| formula | space group | system | functional | remark | result | experiment |
|---|---|---|---|---|---|---|
| Li6NiV2F18 | C2/m | - | DFT-r2SCAN | - | net magnetization 0.10 μB/atom | - |
| monoclinic Na$_2$H$_2$OTe | Pm | uniaxial [010] strain of -2% | MACE-MPA-0 (machine-learned potential) | - | energy relative to the unstrained structure 0.875 meV/atom; σ (uniaxial, tension positive) -0.762 GPa | - |
| Bi2WO6 | Aea2 | -0.8% uniaxial strain along [001] | SevenNet-0 (machine-learned potential) | - | volume per atom 14.4 Å³ per atom | unstrained Bi2WO6 (Pca21): volume = 13.53 Å³/atom (296 K, diffraction) |
| LiCH3O3 | Pna21 | -1.5% biaxial strain in the (001) plane, other dimensions held | PBE+D3(BJ) | without LO-TO splitting | ω$_{max}$(Γ) 3371 cm-1 | - |